Computed values

Crystal	Space group	System	Functional	Remark	Result	lab value
Hf7PdN8	P1, #1	middle impurity pair	hybrid DFT (HSE06)	doubtful: a label or description may not fit the structure that was computed	near-Fermi-level density of states (DOS, window half-width ≈ 0.4 eV) 0.178 states/eV per atom	-
2H delafossite YCuO2	-	Br replacing O, 1 in every 16 substituted	GW (G₀W₀@r2SCAN)	doubtful	calculated widest band gap in the vicinity of the Fermi level 1.180 eV	undoped YCuO2 (phase not stated): optical gap 3.5 eV
thulium vanadate(100) surface	I4_1/amd, #141	3.5 Å slab	hybrid DFT (HSE06)	-	magnetization M 0.3 μB per atom	-
U2Co2In	P4/mbm	-	DFT (LDA)	-	near-Fermi-level density of states (DOS, window half-width ≈ 0.2 eV) 1.572 states/eV per atom	-
Co2PtNi	I4/mmm	-	PET-OMat-S (machine-learned potential)	-	frequency of the lowest Γ-point optical mode (negative values denote imaginary frequencies) 149.6 cm-1	-
Zn2GeO4	R-3	-	hybrid DFT (HSE06)	-	calculated widest band gap in the vicinity of the Fermi level 4.066 eV; calculated energy gap between occupied and unoccupied states 4.066 eV	band gap 4.4 eV (powder, diffuse reflectance)
ScMo5	Cmmm, #65	neutral Sc-on-Mo antisite defect (next to 6 Mo and 2 Sc), cell size N_atoms = 36	DFT (r2SCAN)	-	near-Fermi-level density of states (DOS, window half-width ≈ 0.4 eV) 0.680 states/eV per atom	-
ScMn3S4	Pm-3m, #221	-	DFT (r2SCAN)	not the ground state	near-Fermi-level density of states (DOS, window half-width ≈ 0.4 eV) 0.219 states/eV per atom; spin polarisation in the vicinity of the Fermi level -89.79 %; Voigt–Reuss–Hill shear modulus 50.66 GPa; VRH-averaged elastic modulus E 128.1 GPa; maximum atom-resolved spin moment 4.385 Bohr magnetons; ScS–MnS mixing energy (Fm-3m endmembers as reference) -19.82 meV atom⁻¹	-